{"formula": "ZrN", "sg": "P6_3/mmc", "case": "-3% biaxial strain in the (0001) plane", "xc": "r2SCAN meta-GGA", "volume [Å³/atom]": 11.5, "observed": "unstrained ZrN (Fm-3m): volume = 11.99 Å³/atom (diffraction)"}
{"formula": "Heusler Ni2CuSn", "xc": "DFT (PBEsol)", "a-axis length [Å]": 5.897, "density ρ [g/cc]": 9.703, "mean nearest-neighbour (NN) spacing [Å]": 2.554, "observed": "a = 5.932 Å (diffraction)"}
{"formula": "Ba2LaAg5Se6", "sg": "C2/m", "case": "on the lattice of Ba2LaAg5S6", "xc": "HSE06@PBE", "computed min. direct gap [eV]": 2.194}
{"formula": "NbAs", "sg": "I4_1md", "xc": "r2SCAN meta-GGA", "volume [Å³/atom]": 17.7, "observed": "volume = 17.39 Å³/atom (diffraction)"}
{"formula": "TaMn3Zn4", "sg": "Cmmm", "case": "+1.5% biaxial strain in the (100) plane", "xc": "AM05", "computed band gap [eV]": 0.00}
{"formula": "Ga2O3", "sg": "R-3", "xc": "DFT (PBEsol)", "volume [Å³/atom]": 10.2, "observed": "Ga2O3 (C2/m): volume = 10.44 Å³/atom (273 K, diffraction)"}
{"formula": "MgCd2Te3", "sg": "P3m1", "xc": "PET-OMat-S (machine-learned potential)", "bulk modulus K [GPa]": 35}
{"formula": "NaCl-type AgI", "xc": "AM05", "volume [Å³/atom]": 27.4, "observed": "AgI (P6mm): volume = 34.45 Å³/atom (diffraction)"}